## ordered ZnS<sub>0.6</sub>Se<sub>0.4</sub> (R3m)
r2SCAN results
unit-cell parameter a: 3.886 Å
unit-cell edge length c: 47.73 Å
D<sub>calc</sub>: 4.636 g/cm3
avg. NN distance r<sub>NN</sub>: 2.362 Å

## Sc<sub>4</sub>AsSe<sub>3</sub> (Cmmm)
r2SCAN results
unit-cell parameter a: 7.755 Å
cell length b: 10.95 Å
unit-cell edge length c: 3.858 Å
D<sub>calc</sub>: 4.985 g/cm3
avg. NN distance r<sub>NN</sub>: 2.696 Å
shortest Se nearest-neighbour distance: 2.736 Å

## Hg<sub>2</sub>Zn<sub>3</sub>SSe<sub>4</sub> (R3m), (11-20) biaxial strain, ε = +1.2%
r2SCAN results
unit-cell parameter a: 4.127 Å
unit-cell edge length c: 51.35 Å
D<sub>calc</sub>: 6.288 g/cm3
avg. NN distance r<sub>NN</sub>: 2.485 Å
shortest S nearest-neighbour distance: 2.329 Å
largest S–ligand distance in the first coordination shell: 2.567 Å

## Cd<sub>2</sub>ZnS<sub>3</sub> (P6<sub>3</sub>mc)
HSE06 results
unit-cell parameter a: 4.047 Å
unit-cell edge length c: 19.98 Å
D<sub>calc</sub>: 4.529 g/cm3
avg. NN distance r<sub>NN</sub>: 2.447 Å

## ScIn<sub>2</sub>AlN<sub>4</sub> (Amm2), at 10 GPa
r2SCAN results
unit-cell parameter a: 3.337 Å
cell length b: 6.788 Å
unit-cell edge length c: 9.282 Å
D<sub>calc</sub>: 5.649 g/cm3
avg. NN distance r<sub>NN</sub>: 1.971 Å
shortest Al nearest-neighbour distance: 1.872 Å

## Sr<sub>3</sub>Ga<sub>3</sub>Ge<sub>2</sub>SbO<sub>14</sub> (P321)
r2SCAN results
unit-cell parameter a: 8.380 Å
unit-cell edge length c: 5.130 Å
D<sub>calc</sub>: 5.125 g/cm3
avg. NN distance r<sub>NN</sub>: 1.893 Å
shortest Ga nearest-neighbour distance: 1.834 Å
largest Ga–ligand distance in the first coordination shell: 1.868 Å

## baddeleyite-type TiO<sub>2</sub>
PBEsol results
unit-cell parameter a: 4.780 Å
cell length b: 4.861 Å
unit-cell edge length c: 5.002 Å
D<sub>calc</sub>: 4.635 g/cm3
avg. NN distance r<sub>NN</sub>: 1.909 Å
β (conventional cell): 100.1 deg
experiment: density = 4.72 g/cm³ (akaogiite)

## Mg2Cd3ZnTe6 (C222)
r2SCAN results
unit-cell parameter a: 6.458 Å
cell length b: 19.38 Å
unit-cell edge length c: 6.437 Å
D<sub>calc</sub>: 5.016 g/cm3
avg. NN distance r<sub>NN</sub>: 2.752 Å

## Ca<sub>8</sub>SnGeP<sub>2</sub> (I4/mmm), at 1 GPa
r2SCAN results
unit-cell parameter a: 7.039 Å
unit-cell edge length c: 14.03 Å
D<sub>calc</sub>: 2.743 g/cm3
avg. NN distance r<sub>NN</sub>: 3.021 Å
shortest Ca nearest-neighbour distance: 3.009 Å
largest Ca–ligand distance in the first coordination shell: 3.630 Å

## CsZn2BO3Cl2 (R32)
r2SCAN results
unit-cell parameter a: 4.992 Å
unit-cell edge length c: 28.93 Å
D<sub>calc</sub>: 3.138 g/cm3
avg. NN distance r<sub>NN</sub>: 1.929 Å
Zn–neighbour distance averaged over the 3 closest atoms: 1.951 Å

## Ba<sub>2</sub>Ag<sub>2</sub>SeTeF<sub>2</sub> (P4mm)
HSE06 results
unit-cell parameter a: 4.451 Å
unit-cell edge length c: 9.672 Å
D<sub>calc</sub>: 6.369 g/cm3
avg. NN distance r<sub>NN</sub>: 2.739 Å
shortest Ba nearest-neighbour distance: 2.651 Å
largest Ba–ligand distance in the first coordination shell: 2.681 Å

## YZn<sub>5</sub> (P6/mmm)
r2SCAN results
unit-cell parameter a: 5.268 Å
unit-cell edge length c: 4.131 Å
D<sub>calc</sub>: 6.955 g/cm3
avg. NN distance r<sub>NN</sub>: 2.644 Å
experiment: a = 5.185, c = 4.382 Å (diffraction)

## BaSrCu<sub>3</sub>O<sub>5</sub> (Amm2), (001) biaxial strain, ε = -3%
r2SCAN results
unit-cell parameter a: 3.557 Å
cell length b: 3.840 Å
unit-cell edge length c: 20.86 Å
D<sub>calc</sub>: 5.778 g/cm3
avg. NN distance r<sub>NN</sub>: 2.024 Å
shortest O nearest-neighbour distance: 1.825 Å

## Mn<sub>2</sub>N (P6<sub>3</sub>/mmc), at 2 GPa
r2SCAN results
unit-cell parameter a: 2.600 Å
unit-cell edge length c: 8.748 Å
D<sub>calc</sub>: 8.031 g/cm3
avg. NN distance r<sub>NN</sub>: 1.943 Å
shortest N nearest-neighbour distance: 1.943 Å
largest N–ligand distance in the first coordination shell: 1.943 Å
experiment: Mn2N (phase not stated) at ambient pressure: density = 6.572 g/cm³ (X-ray density); Mn2N (ζ, hP3, P63/mmc) at ambient pressure: a = 2.83 Å

## ordered Mg<sub>0.6</sub>Zn<sub>0.4</sub>O (C2/m)
HSE06 results
unit-cell parameter a: 9.929 Å
cell length b: 2.994 Å
unit-cell edge length c: 7.325 Å
D<sub>calc</sub>: 4.973 g/cm3
avg. NN distance r<sub>NN</sub>: 2.106 Å
β (conventional cell): 119.5 deg

## InGaPAs (R3m), (0001) biaxial strain, ε = -1.5%
HSE06 results
unit-cell parameter a: 4.030 Å
unit-cell edge length c: 40.58 Å
D<sub>calc</sub>: 5.070 g/cm3
avg. NN distance r<sub>NN</sub>: 2.447 Å
shortest Ga nearest-neighbour distance: 2.363 Å
largest Ga–ligand distance in the first coordination shell: 2.466 Å